| compound | space group | system | measured | method | remark | result |
|---|---|---|---|---|---|---|
| CeZrS4 | #129 | 2:2 superlattice | - | GGA-PBEsol | - | calculated electronic band gap 0.00 eV |
| ordered Si0.5Ge0.5O2 | #17 | 4:4 superlattice | - | HSE | - | ρ_calc 2.873 g/cm3; avg. NN distance rNN 1.663 angstrom; lattice parameter along the a axis 5.020 angstrom; unit cell dimension b 15.05 angstrom; unit-cell parameter c 5.039 angstrom; mean separation ⟨d⟩ between silicon and its 4 closest neighbors 1.616 angstrom |
| Ta2Zr2In2AlGa | #99 | 2:2 superlattice | - | r²SCAN | - | volume 19.0 Å3/atom |
| SrCu2O2 | #141 | - | - | rSCAN | - | directionally averaged hole effective mass (harmonic mean) 0.805 mₑ |
| Rh2Ag | P-3m1 | - | - | BLYP | - | DOS near EF (about ±0.4 eV) 1.452 states/eV per atom |
| Rh3Mg2In | #123 | - | - | HSE | - | volume 15.2 Å3/atom |
| Rb2LaReN4 | I-4 | - | - | SevenNet-0+D3(BJ) (machine-learned potential) | - | ΔHf -0.74 eV atom⁻¹ |
| PdCu3 | #139 | - | PdCu3 (P4/mmm): volume = 12.50 Å³/atom (diffraction) | MACE-MPA-0 (machine-learned potential) | - | volume 12.9 Å3/atom |
| W2HfVS8 | Pma2 | 2 + 2 superlattice | - | rev-vdW-DF2 | - | volume 18.7 Å3/atom |
| Mn2Rh2Co2AlGa | #115 | 2:2 superlattice | - | GGA-PBEsol | - | volume 12.3 Å3/atom |
| SrLaRh | #63 | - | - | AM05 | - | DOS near EF (about ±0.4 eV) 0.721 states/eV per atom |
| CuNi | #187 | 1:1 superlattice | - | EAM (force field) | - | volume 11.5 Å3/atom |
| MnCdSe2 | P-6m2 | 2 + 2 superlattice | - | PBEsol+DMFT | not the ground state | maximum long-time d-shell magnetic moment in the paramagnetic phase 4.752 μ_B; maximum instantaneous local moment of a d shell 4.778 μ_B |
| NbSe2 | R3m | - | - | rev-vdW-DF2 | - | ΔHf -0.87 eV atom⁻¹ |
| MgHfNbC | #13 | 2:2 superlattice | - | OFR2 | - | ΔHf -0.45 eV atom⁻¹ |
| YPt2Pb | #194 | - | - | r²SCAN | - | DOS near EF (about ±0.4 eV) 0.456 states/eV per atom |